Simulation summary

DFT-r2SCAN run on CuIrGeS4 (Imma) finished: a-axis length = 6.984 Å, lattice constant b = 7.114 Å, c-axis length = 9.803 Å, mass density = 6.227 g/cm3, mean nearest-neighbour (NN) spacing = 2.319 Å
DFT-r2SCAN run on CsNaMoCl6 (P312) finished: a-axis length = 6.830 Å, c-axis length = 7.624 Å, mass density = 2.504 g/cm3, mean nearest-neighbour (NN) spacing = 2.559 Å, distance from sodium to the closest atom in its first coordination shell = 2.786 Å, longest Na bond length in the first coordination shell = 2.786 Å
DFT-HSE06 run on Hg₃BeTeS₃ (#160), -1.6% uniaxial strain along [1-100] finished: a-axis length = 8.060 Å, c-axis length = 10.35 Å, mass density = 7.059 g/cm3, mean nearest-neighbour (NN) spacing = 2.307 Å, distance from mercury to the closest atom in its first coordination shell = 2.483 Å, longest Hg bond length in the first coordination shell = 2.739 Å
DFT-r2SCAN run on Sn₂GeSi₅ (#25) finished: a-axis length = 4.045 Å, lattice constant b = 8.128 Å, c-axis length = 5.775 Å, mass density = 3.939 g/cm3, mean nearest-neighbour (NN) spacing = 2.426 Å, mean bond length at the Sn site for 4-fold coordination = 2.594 Å
DFT-r2SCAN run on Sr2NbO4 (I4/mmm), at 10 GPa finished: a-axis length = 3.931 Å, c-axis length = 12.42 Å, mass density = 5.747 g/cm3, mean nearest-neighbour (NN) spacing = 2.097 Å, distance from strontium to the closest atom in its first coordination shell = 2.344 Å, longest Sr bond length in the first coordination shell = 2.344 Å
DFT-r2SCAN run on CoSi₂ (cobalt disilicide) (#140), at 1.5 GPa finished: a-axis length = 5.421 Å, c-axis length = 4.791 Å, mass density = 5.430 g/cm3, mean nearest-neighbour (NN) spacing = 2.367 Å, distance from silicon to the closest atom in its first coordination shell = 2.367 Å, longest Si bond length in the first coordination shell = 2.430 Å [measured: CoSi2 (cubic, Fm-3m) at ambient pressure: density = 4.954 g/cm³]
DFT-HSE06 run on ScLuB₂O₆ (#148), -1% uniaxial strain along [0001] finished: a-axis length = 4.847 Å, c-axis length = 15.65 Å, mass density = 5.280 g/cm3, mean nearest-neighbour (NN) spacing = 1.536 Å, distance from scandium to the closest atom in its first coordination shell = 2.119 Å, longest Sc bond length in the first coordination shell = 2.119 Å
DFT-r2SCAN run on 4H-Ag (P63/mmc) finished: a-axis length = 2.910 Å, c-axis length = 9.445 Å, mass density = 10.35 g/cm3, mean nearest-neighbour (NN) spacing = 2.898 Å, distance from silver to the closest atom in its first coordination shell = 2.898 Å, longest Ag bond length in the first coordination shell = 2.910 Å [measured: a = 2.886, c = 10 Å (diffraction); Ag (Fm-3m): density = 10.49 g/cm³ (at STP)]